Crystal, Case, Functional, Unit-cell parameter a [angstrom], c-axis length [angstrom], Calculated density [g cm⁻³], Nearest-neighbor distance averaged over all atoms [angstrom], Minimum first-shell distance around Cd [angstrom], Largest Cd–ligand distance in the first coordination shell [angstrom], experiment
wurtzite CdS, P = 6 GPa, r²SCAN, 4.053, 6.600, 5.111, 2.478, 2.478, 2.482, "CdS (P63mc) at ambient pressure: a = 4.139, c = 6.719 Å (X-ray diffraction); CdS (hexagonal, P63mc) at ambient pressure: density = 4.82 g/cm³ (298 K)"